Simulation summary

crystal, space group, method, bulk modulus [GPa], lab value
Mo2Zn3Ga, P4132, r2SCAN meta-GGA, 182, -
Ca3OSb, No. 221, r2SCAN meta-GGA, 62, -
Cu9Al, Pmmn, r2SCAN meta-GGA, 153, -
Be7HgPo4Te4, No. 5, r2SCAN meta-GGA, 52, -
Cs2PbHf2O6, P21/c, r2SCAN meta-GGA, 75, -
Al16Cu12NaO48Th2Tl, No. 202, r2SCAN meta-GGA, 230, -
manganese pyroarsenate, No. 5, r2SCAN meta-GGA, 114, -
naquite (iron monosilicide), -, r2SCAN meta-GGA, 197, "bulk modulus = 176 GPa (B20, single crystal, single-crystal X-ray diffraction)"
O6Te2Zr, No. 14, r2SCAN meta-GGA, 37, -
BCo7Cs16Li16O32, No. 1, r2SCAN+U, 39, -
CaZrSb, I4/mmm, r2SCAN+rVV10, 58, -
Ba2BeO4Sr, No. 15, r2SCAN+rVV10, 82, -
Pt2GaO6, P42/mnm, GGA-PBEsol, 242, -
CuThNS, R-3m, r2SCAN meta-GGA, 121, -
BaBr4Ca7N4, No. 160, r2SCAN meta-GGA, 56, -
AlPt3Si5, No. 44, r2SCAN meta-GGA, 167, -